Task: estimate the optB88-vdW result for CuSe6Y3 [P-1] (under uniaxial strain of +3% in the [001] direction).
Answer: density of electronic states g(E) within roughly 0.2 eV on either side of the Fermi level 0.333 states/eV per atom

Q: What does vdW-DF-cx give for Nb5V2 [I4/mmm] (remark: doubtful: the average over energy may be far from the value at the Fermi level itself, and can even change the other way)?
A: The density of electronic states g(E) within roughly 0.2 eV on either side of the Fermi level is 1.534 states/eV per atom.

Q: What does LAK give for CuIr3Si4Zr2 [P-4m2]?
A: The density of electronic states g(E) within roughly 0.2 eV on either side of the Fermi level is 0.390 states/eV per atom.

Task: estimate the GFN1-xTB (tight binding) result for SnGe7C2 [I-4m2] (+1.5% uniaxial strain along [100], other dimensions held).
Answer: density of electronic states g(E) within roughly 0.2 eV on either side of the Fermi level 0.204 states/eV per atom, strain energy E_s 1.081 meV per atom and uniaxial stress σ (positive in tension) 1.341 GPa

Q: What does r2SCAN+rVV10 give for Cr2N4NbW [P3m1]?
A: The density of electronic states g(E) within roughly 0.2 eV on either side of the Fermi level is 0.373 states/eV per atom.

Q: What does r2SCAN meta-GGA give for CuRh8 [I4/mmm] (under +1.5% shear between [001] and [100])?
A: The density of electronic states g(E) within roughly 0.2 eV on either side of the Fermi level is 1.643 states/eV per atom, the strain energy E_s is 1.520 meV per atom and the stress in shear is 2.332 GPa.

Task: estimate the DFT (PBEsol) result for Hf3Ti2In3 [Immm] (+1.2% shear strain between [001] and [100]).
Answer: density of electronic states g(E) within roughly 0.2 eV on either side of the Fermi level 0.810 states/eV per atom, strain energy E_s 0.677 meV per atom and stress in shear 0.909 GPa

Task: estimate the r2SCAN meta-GGA result for Al3PtY4 [Pmm2].
Answer: density of electronic states g(E) within roughly 0.2 eV on either side of the Fermi level 0.721 states/eV per atom

Task: estimate the OFR2 result for tetragonal IrTi (under uniaxial strain of -1.6% in the [001] direction).
Answer: density of electronic states g(E) within roughly 0.2 eV on either side of the Fermi level 0.932 states/eV per atom, ⟨v_F⟩ 4.218 10⁵ m/s and uniaxial stress σ (positive in tension) -3.424 GPa

Q: What does OFR2 give for Cr2HfIn [P4/mmm] (remark: not the ground state; doubtful)?
A: The density of electronic states g(E) within roughly 0.2 eV on either side of the Fermi level is 0.645 states/eV per atom, the ⟨v_F⟩ is 2.653 10⁵ m/s and the spin polarization near the Fermi level is -51.78 %.

Q: What does r2SCAN+SOC give for AuNb8 [I4/mmm] ((001) plane strained biaxially by +2%)?
A: The density of electronic states g(E) within roughly 0.2 eV on either side of the Fermi level is 0.851 states/eV per atom.

Task: estimate the DFT (PBEsol) result for AuTa3 [Cmmm] (8 GPa).
Answer: density of electronic states g(E) within roughly 0.2 eV on either side of the Fermi level 0.722 states/eV per atom, ⟨v_F⟩ 4.265 10⁵ m/s, G_H 71.40 GPa, Young's modulus (Voigt–Reuss–Hill average) 195.1 GPa, ν (Hill average) 0.366 and longitudinal acoustic velocity (polycrystalline average) 4.293 km/s

Q: What does DFT (PBEsol) give for MgCo2BiO6 [R3] (at 4 GPa)?
A: The density of electronic states g(E) within roughly 0.2 eV on either side of the Fermi level is 0.393 states/eV per atom.

Task: estimate the r2SCAN meta-GGA result for ErIrSi3 [I4mm] (+1.6% uniaxial strain along [001]).
Answer: density of electronic states g(E) within roughly 0.2 eV on either side of the Fermi level 1.099 states/eV per atom, spin polarization near the Fermi level -79.69 %, maximum spin magnetic moment on a single atom 2.562 μB, strain energy E_s 2.427 meV per atom and uniaxial stress σ (positive in tension) 2.906 GPa

Task: estimate the MS1 result for Cu2GeTe3 [Imm2] (+1% uniaxial strain along [001], other dimensions held).
Answer: density of electronic states g(E) within roughly 0.2 eV on either side of the Fermi level 0.165 states/eV per atom

Q: What does r2SCAN meta-GGA give for BaNi3 [R-3m] ((0001) plane strained biaxially by -1.5%)?
A: The density of electronic states g(E) within roughly 0.2 eV on either side of the Fermi level is 0.795 states/eV per atom, the ⟨v_F⟩ is 3.199 10⁵ m/s, the strain energy E_s is 7.136 meV per atom and the average in-plane normal stress (+ tensile, − compressive) is -4.020 GPa.

Q: What does LAK give for HfS4V [C2/m]?
A: The density of electronic states g(E) within roughly 0.2 eV on either side of the Fermi level is 0.288 states/eV per atom, the spin polarization near the Fermi level is 95.65 % and the maximum spin magnetic moment on a single atom is 1.205 μB.

Experiment gives unstrained Co2B (tetragonal CuAl2-type, I4/mcm) an ordered moment of 0.8 μB (for Co).
Q: What does HSE12s give for dicobalt boride [I4/mcm] (under uniaxial strain of +1% in the [110] direction) (remark: doubtful: it relaxed to a cell whose proportions differ from the given one's by over 8%)?
A: The density of electronic states g(E) within roughly 0.2 eV on either side of the Fermi level is 0.283 states/eV per atom, the spin polarization near the Fermi level is -54.65 %, the maximum spin magnetic moment on a single atom is 2.340 μB, the strain energy E_s is 72.85 meV per atom and the uniaxial stress σ (positive in tension) is -7.069 GPa.

In the lab, unstrained SrRuO3 (Pnma) shows an ordered moment of 1.4 μB (for Ru, neutron powder diffraction).
Q: What does vdW-DF-C09 give for monostrontium ruthenate [I4/mcm] ((100) plane strained biaxially by -1.2%)?
A: The density of electronic states g(E) within roughly 0.2 eV on either side of the Fermi level is 0.626 states/eV per atom, the spin polarization near the Fermi level is -14.44 % and the maximum spin magnetic moment on a single atom is 0.935 μB.

Task: estimate the r2SCAN+D3(BJ) result for dizirconium silicide [I4/mcm].
Answer: density of electronic states g(E) within roughly 0.2 eV on either side of the Fermi level 0.438 states/eV per atom

Q: What does DFT-LDA give for chromium aluminium carbide [R3m]?
A: The density of electronic states g(E) within roughly 0.2 eV on either side of the Fermi level is 0.859 states/eV per atom and the ⟨v_F⟩ is 2.484 10⁵ m/s.

Task: estimate the HSEsol result for NiGe2 [C2/m].
Answer: density of electronic states g(E) within roughly 0.2 eV on either side of the Fermi level 0.252 states/eV per atom

Task: estimate the rSCAN result for B20 CrGe [P213] (-3% biaxial strain in the (001) plane, other dimensions held).
Answer: density of electronic states g(E) within roughly 0.2 eV on either side of the Fermi level 0.692 states/eV per atom, spin polarization near the Fermi level 9.13 % and maximum spin magnetic moment on a single atom 1.857 μB

Task: estimate the r2SCAN meta-GGA result for As3BGa3N [Cm].
Answer: density of electronic states g(E) within roughly 0.2 eV on either side of the Fermi level 0.056 states/eV per atom

Q: What does r2SCAN meta-GGA give for Co2CrGe [P4/mmm] (4 GPa)?
A: The density of electronic states g(E) within roughly 0.2 eV on either side of the Fermi level is 0.390 states/eV per atom, the ⟨v_F⟩ is 3.109 10⁵ m/s, the spin polarization near the Fermi level is 91.75 % and the maximum spin magnetic moment on a single atom is 2.150 μB.

Task: estimate the TASK result for Ge4MoNb2Zr [R-3m].
Answer: density of electronic states g(E) within roughly 0.2 eV on either side of the Fermi level 0.827 states/eV per atom

Task: estimate the r2SCAN meta-GGA result for Pd6In2SnSb [P-6m2] (on the lattice of Ni6In2SnSb).
Answer: density of electronic states g(E) within roughly 0.2 eV on either side of the Fermi level 0.340 states/eV per atom

Q: What does OFR2 give for CrSb2Ti6 [Amm2] (under uniaxial strain of -1% in the [001] direction)?
A: The density of electronic states g(E) within roughly 0.2 eV on either side of the Fermi level is 1.009 states/eV per atom.

Task: estimate the DFT (PBEsol) result for Ga4HfZn2Zr [I4/mmm] ((110) plane strained biaxially by +1%).
Answer: density of electronic states g(E) within roughly 0.2 eV on either side of the Fermi level 0.264 states/eV per atom, strain energy E_s 2.332 meV per atom and average in-plane normal stress (+ tensile, − compressive) 2.336 GPa

Q: What does DFT (PBEsol) give for Al3Cu4Ni2Pt [P3m1] (16 GPa)?
A: The density of electronic states g(E) within roughly 0.2 eV on either side of the Fermi level is 0.370 states/eV per atom.

Q: What does WC give for AgMoPd4 [Pmmm]?
A: The density of electronic states g(E) within roughly 0.2 eV on either side of the Fermi level is 0.608 states/eV per atom.

Task: estimate the DFT (PBEsol) result for ZnGaSnBi3 [Imm2] (+2.25% shear strain between [001] and [100]).
Answer: density of electronic states g(E) within roughly 0.2 eV on either side of the Fermi level 0.148 states/eV per atom, strain energy E_s 1.180 meV per atom and stress in shear 0.502 GPa